Pb3Pt3EuLa2 (space group Amm2) was studied in DFT (r2SCAN), where its average volume per atom equals 24.7 Å³/atom.
Ni2MgGe2 (space group I4/mmm) was studied in DFT (r2SCAN), where its average volume per atom equals 15.1 Å³/atom.
Within r2SCAN+rVV10, Mg5O6H2 (space group P-3m1) is found to have an average volume per atom of 8.7 Å³/atom.
SrSnF6 (space group P312) was studied in DFT (r2SCAN), where its average volume per atom equals 17.1 Å³/atom.
AgAu2Zn2 (space group C2/m) was studied in DFT (r2SCAN), where its average volume per atom equals 16.0 Å³/atom.
Within DFT (r2SCAN), Li2PdF5 (space group Cmcm) is found to have an average volume per atom of 12.5 Å³/atom.
IrK2Cs2O4 (space group C2/m) was studied in DFT (r2SCAN), where its average volume per atom equals 21.7 Å³/atom.
ThPu2O6 (space group P-3m1) was studied in r2SCAN+U, where its average volume per atom equals 13.7 Å³/atom.
PtZrSi2 (space group Cmcm) was studied in DFT (r2SCAN), where its average volume per atom equals 16.4 Å³/atom.
ZnPt6Y (space group P4/mmm) was studied in DFT (r2SCAN), where its average volume per atom equals 16.0 Å³/atom.
Within r2SCAN+U, MnO5S (space group Pnma) is found to have an average volume per atom of 10.8 Å³/atom.
Within DFT (r2SCAN), Rh6Nb3Zr (space group P2_1/m) is found to have an average volume per atom of 15.6 Å³/atom.
Within r2SCAN+rVV10, Tl2LiPSe4 (space group I-4) is found to have an average volume per atom of 27.1 Å³/atom.
AlPd2Y (space group P6_3/mmc) was studied in DFT (r2SCAN), where its average volume per atom equals 18.7 Å³/atom.
Pt6PdCa2SrB2 (space group R-3m) was studied in DFT (r2SCAN), where its average volume per atom equals 16.8 Å³/atom.
Ga2Y5Ge2 (space group Cmce) was studied in DFT (r2SCAN), where its average volume per atom equals 24.7 Å³/atom.
GaCo2Gd6 (space group Immm) was studied in DFT (r2SCAN), where its average volume per atom equals 25.4 Å³/atom. Experiment gives GaCo2Gd6 (Immm) a volume of 24.62 Å³/atom (diffraction).
Within DFT (r2SCAN), TiCo4Ge6 (space group I-42m) is found to have an average volume per atom of 14.3 Å³/atom.
Mn4P3 (space group C2/m) was studied in DFT (r2SCAN), where its average volume per atom equals 13.6 Å³/atom.
PtS6Br2 (space group P-1) was studied in r2SCAN+rVV10, where its average volume per atom equals 24.0 Å³/atom.
Within DFT (r2SCAN), PtFeLa2Si4 (space group Amm2) is found to have an average volume per atom of 19.1 Å³/atom.
NpSr2CsO5 (space group Immm) was studied in r2SCAN+U, where its average volume per atom equals 18.4 Å³/atom.
Within DFT (r2SCAN), AuPd5Mg4 (space group P4/mmm) is found to have an average volume per atom of 15.8 Å³/atom.
Within DFT (r2SCAN), Pt4La3Si4 (space group Immm) is found to have an average volume per atom of 20.4 Å³/atom.